Computed values

crystal  symmetry  case  functional  remark  result  measured
ordered MgTe$_{0.25}$Se$_{0.75}$  Pm$\bar{3}$m  -  PET-MAD-S 1.6 (machine-learned potential)  -  average volume per atom 22 Å³/atom  -
Cu$_{2}$AgB  R3m  in the unit cell of Pd$_{2}$AgB  vdW-DF3-opt2  -  calculated bandgap energy 0.0 eV  -
NbFeCoSi  F$\bar{4}$3m  -  r2SCAN  -  density of states within about 0.2 eV of the Fermi energy 0.222 states/eV per atom; avg. Fermi velocity v$_{F}$ 2.809 10⁵ m/s; DOS spin polarization near E$_{F}$ 96.81 %; highest spin moment of any atom 1.250 Bohr magnetons  -
W$_{5}$Ru$_{3}$  P4/mmm  -  r2SCAN  -  density 16.62 g/cm3; avg. NN distance r$_{NN}$ 2.668 Å; length of lattice vector a 3.144 Å; lattice constant c 12.35 Å; average first-shell bond length around the W site 2.862 Å  -
RuPtNi$_{2}$Ge$_{2}$  P4mm  -  PBEsol  without LO-TO splitting  ω$_{max}$(Γ) 290 cm^-1  -
RbAlBr$_{3}$Cl$_{3}$  P1  -  PBEsol  -  average volume per atom 35 Å³/atom  -
MoIr  P4/mmm  -  HSE06  -  average volume per atom 15 Å³/atom  MoIr (Pmma): volume = 14.64 Å³/atom (diffraction)
CdGa2SiO6  P-3m1  -  HSE06+D3(BJ)  -  calculated bandgap energy 2.1 eV  -
LaAsO$_{4}$  I4$_{1}$/amd  -  rMGGAC  -  calculated minimum vertical band gap 5.275 eV  -
Zn4Se3SF4  P1  -  PBEsol  -  calculated bandgap energy 1.5 eV  -
Rb2AuI  R3m  -  PBEsol  -  formation enthalpy -0.8 eV per atom  -
ordered In$_{0.25}$Ga$_{0.75}$P$_{0.25}$Sb$_{0.5}$As$_{0.25}$  Pmm2  uniaxial [001] strain of -2%  r2SCAN  -  average volume per atom 26 Å³/atom  -
YSc$_{2}$InN$_{4}$  I4/mmm  -  evGW@r²SCAN  -  calculated minimum vertical band gap 2.054 eV  -
ScAu2Sb  I4/mmm  -  PBEsol  -  incompressibility 114 GPa  -
SrTiPt$_{2}$Al  I$\bar{4}$m2  -  r2SCAN  -  basal-plane ρ$_{e}$-ph at room temperature 64.63 μΩ-cm; ρ$_{ph}$(300 K) along c 152.2 μΩ-cm; electron-phonon coupling parameter 0.598; electronic mean free path at room temperature 2.296 nm  -
ordered BeSe$_{0.5}$Te$_{0.5}$  I$\bar{4}$2d  -  PBEsol  -  second-order elastic constant C$_{13}$ 46.62 GPa; second-order elastic constant C$_{33}$ 113.8 GPa; second-order elastic constant C$_{44}$ 58.35 GPa; Poisson's ratio from the Hill-averaged bulk and shear moduli 0.223; v$_{L}$ (polycrystal) 5.216 km/s; polycrystalline shear wave velocity 3.113 km/s  -